DFT results

compound & symmetry & case & functional & remark & result & experiment \\
\hline
ferroelectric orthorhombic HfO$_{2}$ & - & (100) slab, 10.5 Å film & LDA & doubtful: the cells may differ in a second way, such as a distortion that only some of them made, so their differences needn't come from the stated change & calculated band gap 3.89 eV & bulk HfO2 (monoclinic, P21/c): band gap 5.31 eV (powder, 300 K, diffuse reflectance) \\
In$_{5}$Sn & R32, No. 155 & O$_{i}$[0] defect, under +2% of biaxial strain in the (0001) plane, 24-atom cell, Sn-rich & SevenNet-l3i5 (machine-learned potential) & - & formation energy -2.01 eV & - \\
WPN & P3m1, No. 156 & - & RPBE & - & shear modulus (Hill average) 141.0 GPa; Young's modulus (Hill average) 353.5 GPa; Poisson's ratio (Hill average) 0.253; longitudinal speed of sound in a polycrystal 6.524 km/s; transverse speed of sound in a polycrystal 3.750 km/s; elastic Debye temperature 532.4 K & - \\
WMoO4 & - & Ru substituting for Mo in a sheet, 1 in 6 & GGA-PBE & - & electron affinity 5.87 eV & - \\
rocksalt LuBi & - & (001) slab, 15.3 Å film & GGA-PBEsol & - & density of states within about 0.2 eV of the Fermi level 0.153 states/eV per atom & - \\
IrCoCu2Al4 & Cmm2 & neutral Al vacancy (site 3 of 3), 32-atom cell & GGA-PBE & - & density of states within about 0.4 eV of the Fermi level 0.268 states/eV per atom & - \\
InGa$_{2}$AlP$_{4}$ & Cm, No. 8 & - & GGA-PBEsol & - & lattice constant a 14.58 Å; lattice constant b 3.915 Å; lattice constant c 6.777 Å & - \\
GaAl5As2P4 & Cm & - & GGA-PBE & - & density 3.847 g/cm³; mean distance to the nearest neighbour 2.529 Å; lattice constant a 13.36 Å; lattice constant b 3.641 Å; lattice constant c 8.767 Å; β of the conventional cell 104.4 ° & - \\
TlGaPAs & R3m, No. 160 & - & PBE+D3(BJ) & doubtful: it includes the strain energy of another functional's geometry & formation energy -0.04 eV/atom & - \\
WMo$_{2}$S$_{6}$ & Cm, No. 8 & nanosheet, 2 layers & LDA & - & calculated band gap 1.14 eV & - \\
MoCoSi & F$\bar{4}$3m, No. 216 & - & GGA-PBEsol & - & lattice constant a 5.490 Å & - \\
Hf2ZrTiO8 & P2/m & - & r²SCAN & doubtful: it includes the strain energy of another functional's geometry & formation energy -3.70 eV/atom & - \\
NiPt$_{3}$Pd$_{2}$Au$_{2}$ & Fmm2, No. 42 & - & GGA-PBE & - & largest spin moment on one atom 0.834 μB & - \\
WS$_{2}$ & - & nanosheet & GGA-PBEsol & - & ionization potential 5.74 eV & - \\
sphalerite-type CdSe & - & (110) slab, 17.2 Å film & GGA-PBEsol & - & electron affinity 4.71 eV & CdSe (wurtzite, P63mc): electron affinity 4.95 eV (300 K) \\
PtSSe & P-3m1 & neutral Pt interstitial, 24-atom cell & PBE+D3(BJ) & - & largest shift of a host atom 0.510 Å & - \\